Simulation summary

tetragonal Ca3Hg2 (P4/mbm, No. 127)
functional: DFT-PBE
lattice parameter along the a axis: 8.546 Å
lattice parameter c: 4.231 Å
calculated density: 5.604 g/cm³
average nearest-neighbour interatomic distance: 3.251 Å
experimental value: a = 8.476, c = 4.197 Å (U3Si2 type)

monoclinic Rb2Mg8YLuSb8 (C2/m, No. 12), -1% biaxial strain in the (001) plane
functional: DFT-PBEsol
lattice parameter along the a axis: 15.07 Å
lattice parameter b: 9.223 Å
lattice parameter c: 11.04 Å
calculated density: 4.654 g/cm³
average nearest-neighbour interatomic distance: 2.897 Å
shortest bond length from Mg to its first coordination sphere: 2.780 Å

Ti5Ge3 (P63/mcm), -2% biaxial strain in the (0001) plane
functional: DFT-PBEsol
lattice parameter along the a axis: 7.351 Å
lattice parameter c: 5.197 Å
calculated density: 6.245 g/cm³
average nearest-neighbour interatomic distance: 2.541 Å
shortest bond length from Ge to its first coordination sphere: 2.522 Å
distance from germanium to the furthest atom in its first coordination sphere: 3.049 Å
experimental value: unstrained Ti5Ge3 (Mn5Si3 type, P63/mcm): a = 7.537, c = 5.223 Å (X-ray diffraction)

tetragonal LaMnPO (P4/nmm, No. 129), at 4 GPa
functional: DFT-r2SCAN
lattice parameter along the a axis: 4.005 Å
lattice parameter c: 8.667 Å
calculated density: 5.753 g/cm³
average nearest-neighbour interatomic distance: 2.383 Å
experimental value: LaMnPO (P4/nmm) at ambient pressure: a = 4.058, c = 8.843 Å (experimental structure quoted from Simonson et al. 2012)

Hg2PBr (R3m), +3% biaxial strain in the (0001) plane
functional: PBE+D3(BJ)
lattice parameter along the a axis: 4.459 Å
lattice parameter c: 21.62 Å
calculated density: 6.852 g/cm³
average nearest-neighbour interatomic distance: 2.600 Å
shortest bond length from P to its first coordination sphere: 2.437 Å
distance from phosphorus to the furthest atom in its first coordination sphere: 2.579 Å

trigonal ordered Mg0.5Zn0.5O (P3m1, No. 156), P3m1 order with 33% unlike pairs
functional: DFT-PBE
lattice parameter along the a axis: 3.297 Å
lattice parameter c: 15.63 Å
calculated density: 4.120 g/cm³
average nearest-neighbour interatomic distance: 1.995 Å

tetragonal TaMo3 (I4/mmm, No. 139)
functional: DFT-PBE
lattice parameter along the a axis: 4.517 Å
lattice parameter c: 6.393 Å
calculated density: 11.94 g/cm³
average nearest-neighbour interatomic distance: 2.767 Å

BiSe (Fm-3m), at 1 GPa
functional: DFT-PBE
lattice parameter along the a axis: 6.126 Å
calculated density: 8.319 g/cm³
average nearest-neighbour interatomic distance: 3.063 Å
shortest bond length from Bi to its first coordination sphere: 3.063 Å
distance from bismuth to the furthest atom in its first coordination sphere: 3.063 Å
(V − V_0)/V_0: -1.770 %
experimental value: BiSe (halite, Fm-3m) at ambient pressure: a = 5.99 Å (298 K); BiSe (nevskite, P-3m1) at ambient pressure: density 8.31 g/cm³

NbW2Mo2 (Fmmm), -1% uniaxial strain along [100]
functional: DFT-PBE
lattice parameter along the a axis: 3.160 Å
lattice parameter b: 4.530 Å
lattice parameter c: 22.73 Å
calculated density: 13.32 g/cm³
average nearest-neighbour interatomic distance: 2.736 Å
shortest bond length from W to its first coordination sphere: 2.730 Å

monoclinic ordered Ge0.5Si2.5N4 (Pm, No. 6), -1.5% biaxial strain in the (001) plane
functional: DFT-PBEsol
lattice parameter along the a axis: 7.562 Å
lattice parameter b: 2.895 Å
lattice parameter c: 7.740 Å
calculated density: 3.649 g/cm³
average nearest-neighbour interatomic distance: 1.733 Å
shortest bond length from N to its first coordination sphere: 1.719 Å

cubic Sr2TiMnO6 (Fm-3m, No. 225)
functional: DFT (LDA)
lattice parameter along the a axis: 7.588 Å
calculated density: 5.687 g/cm³
average nearest-neighbour interatomic distance: 2.035 Å

tetragonal ordered Cd0.5Zn0.5Te (P-4m2, No. 115), -1.2% biaxial strain in the (110) plane
functional: DFT-PBEsol
lattice parameter along the a axis: 4.432 Å
lattice parameter c: 6.239 Å
calculated density: 5.869 g/cm³
average nearest-neighbour interatomic distance: 2.676 Å
shortest bond length from Cd to its first coordination sphere: 2.784 Å
distance from cadmium to the furthest atom in its first coordination sphere: 2.784 Å

rock-salt CdTe (Fm-3m)
functional: DFT-PBEsol
lattice parameter along the a axis: 5.985 Å
calculated density: 7.436 g/cm³
average nearest-neighbour interatomic distance: 2.993 Å
shortest interatomic distance involving Cd: 2.993 Å
experimental value: CdTe (cubic, F-43m): density 5.87 g/cm³ (300 K)

orthorhombic AlB3N2As2 (Pmm2, No. 25)
functional: rev-vdW-DF2
lattice parameter along the a axis: 3.165 Å
lattice parameter b: 6.302 Å
lattice parameter c: 5.501 Å
calculated density: 3.591 g/cm³
average nearest-neighbour interatomic distance: 1.635 Å

CoCuAl2 (P4/mmm)
functional: DFT-PBEsol
lattice parameter along the a axis: 4.091 Å
lattice parameter c: 2.871 Å
calculated density: 6.096 g/cm³
average nearest-neighbour interatomic distance: 2.499 Å

orthorhombic TaNbS5 (Imma, No. 74)
functional: DFT-PBE
lattice parameter along the a axis: 4.841 Å
lattice parameter b: 9.489 Å
lattice parameter c: 15.17 Å
calculated density: 4.139 g/cm³
average nearest-neighbour interatomic distance: 2.346 Å
shortest bond length from Ta to its first coordination sphere: 2.225 Å